First-principles data

crystal	space group	case	experiment	functional	result
La5CoSn	P4/mmm	-	-	DFT-r2SCAN	lattice parameter along the a axis 4.997 Å; unit cell dimension c 8.285 Å
Ga2AlB2As5	R3m	-	-	DFT-r2SCAN	lattice parameter along the a axis 3.764 Å; unit cell dimension c 46.65 Å
SrLaAgSTe2	Cmcm	-	-	DFT-r2SCAN	lattice parameter along the a axis 4.469 Å; unit-cell parameter b 14.65 Å; unit cell dimension c 10.96 Å
La3NbO7	Cmcm	Bi substituting for Nb, 1 in 4	-	DFT-HSE06	lattice parameter along the a axis 11.13 Å; unit-cell parameter b 7.690 Å; unit cell dimension c 7.793 Å; average distance from the impurity site to the 6 nearest atoms 2.082 Å; change in cell volume per atom 1.790 %
Si2CN4	Aea2	Mn substituting for Si, 25% Mn	-	DFT-HSE06	lattice parameter along the a axis 5.554 Å; unit-cell parameter b 13.99 Å; unit cell dimension c 4.876 Å; average distance from the impurity site to the 4 nearest atoms 1.852 Å; change in cell volume per atom 1.151 %
KLi2As	Pmmn	-	a = 4.458, b = 6.715, c = 6.27 Å (on the paper's own axes)	DFT-r2SCAN	lattice parameter along the a axis 4.445 Å; unit-cell parameter b 6.670 Å; unit cell dimension c 6.278 Å
Sc2TaNbGe2	P-4m2	-	-	DFT-r2SCAN	lattice parameter along the a axis 3.922 Å; unit cell dimension c 7.393 Å; theoretical density 7.431 g/cm³; average distance from each atom to its closest neighbor 2.797 Å; minimum nearest-neighbour distance 2.774 Å
MgZr4InC2	P-6m2	Zn_In, sublattice concentration 1/4	-	DFT-r2SCAN	lattice parameter along the a axis 3.339 Å; unit cell dimension c 15.46 Å; average distance from the impurity site to the 12 nearest atoms 3.238 Å; change in cell volume per atom -0.724 %
KLiZnO2	C2/m	Fe_Zn, sublattice concentration 1/6	-	DFT-r2SCAN	lattice parameter along the a axis 10.76 Å; unit-cell parameter b 3.338 Å; unit cell dimension c 8.213 Å; average distance from the impurity site to the 4 nearest atoms 2.029 Å; change in cell volume per atom 0.539 %
LiBaBi	P6_3/mmc	Sb_Bi, sublattice concentration 1/8	-	DFT-r2SCAN	lattice parameter along the a axis 5.000 Å; unit cell dimension c 9.266 Å; average distance from the impurity site to the 3 nearest atoms 2.850 Å; change in cell volume per atom -0.549 %
Mg2Cu3P	P6_3/mmc	Au_Mg, sublattice concentration 1/12	-	DFT-r2SCAN	lattice parameter along the a axis 4.983 Å; unit cell dimension c 7.713 Å; average distance from the impurity site to the 16 nearest atoms 2.904 Å; change in cell volume per atom -0.032 %
Al	I4/mmm	-	-	DFT-r2SCAN	lattice parameter along the a axis 2.824 Å; unit cell dimension c 3.991 Å
CaFeC	P4/nmm	-	-	DFT-r2SCAN	lattice parameter along the a axis 3.442 Å; unit cell dimension c 8.082 Å; theoretical density 3.744 g/cm³; average distance from each atom to its closest neighbor 2.233 Å; minimum nearest-neighbour distance 1.915 Å
HfAu2Al	Fm-3m	Zn_Au, sublattice concentration 1/16	-	DFT-r2SCAN	lattice parameter along the a axis 6.566 Å; average distance from the impurity site to the 8 nearest atoms 2.880 Å; change in cell volume per atom -0.306 %
hexagonal Mg3BN3	-	Rh_Mg (3-fold site), sublattice concentration 1/24	-	DFT-r2SCAN	lattice parameter along the a axis 3.514 Å; unit cell dimension c 16.18 Å; average distance from the impurity site to the 3 nearest atoms 2.016 Å; change in cell volume per atom -0.103 %
wurtzite-stannite Cu2CdSiSe4	-	Hg_Cd, sublattice concentration 1/4	-	DFT-r2SCAN	lattice parameter along the a axis 8.022 Å; unit-cell parameter b 6.809 Å; unit cell dimension c 6.573 Å; average distance from the impurity site to the 4 nearest atoms 2.689 Å; change in cell volume per atom 0.121 %
rhombohedral Bi2Se3	R-3m	Y_Bi, sublattice concentration 1/14	-	r2SCAN+rVV10	lattice parameter along the a axis 4.143 Å; unit cell dimension c 29.35 Å; average distance from the impurity site to the 6 nearest atoms 2.882 Å; change in cell volume per atom 0.169 %
CdAs2	I4_122	Hf_Cd, sublattice concentration 1/8	-	DFT-r2SCAN	lattice parameter along the a axis 8.098 Å; unit cell dimension c 4.609 Å; average distance from the impurity site to the 4 nearest atoms 2.650 Å; change in cell volume per atom -0.943 %
rock salt TiC	Fm-3m	Lu_Ti, sublattice concentration 1/16	-	DFT-PBEsol	lattice parameter along the a axis 4.325 Å; average distance from the impurity site to the 6 nearest atoms 2.236 Å; change in cell volume per atom 2.257 %
Na3MgHP2O8	P-1	Ge_P, sublattice concentration 1/6	-	DFT-HSE06	lattice parameter along the a axis 5.195 Å; unit-cell parameter b 5.256 Å; unit cell dimension c 6.894 Å; average distance from the impurity site to the 4 nearest atoms 1.749 Å; change in cell volume per atom 2.508 %
RbSbS2	P-1	N_S (site 4 of 4), sublattice concentration 1/16	-	DFT-HSE06	lattice parameter along the a axis 6.684 Å; unit-cell parameter b 6.652 Å; unit cell dimension c 12.02 Å; avg. dopant–NN distance 2.027 Å; change in cell volume per atom -0.342 %
Hf2Ta3Nb2C7	I4mm	N_C (site 6 of 7), 14.3% N substitution	-	DFT-r2SCAN	lattice parameter along the a axis 3.180 Å; unit cell dimension c 31.63 Å; average distance from the impurity site to the 6 nearest atoms 2.283 Å; change in cell volume per atom -0.665 %
ZnGeAs2	P-4m2	-	-	DFT-r2SCAN	lattice parameter along the a axis 3.981 Å; unit cell dimension c 5.686 Å
HfPt2S3Se3	-	2D sheet	-	DFT-r2SCAN	lattice parameter along the a axis 3.651 Å; unit-cell parameter b 18.31 Å; separation of the outermost nuclei along the surface normal 3.259 Å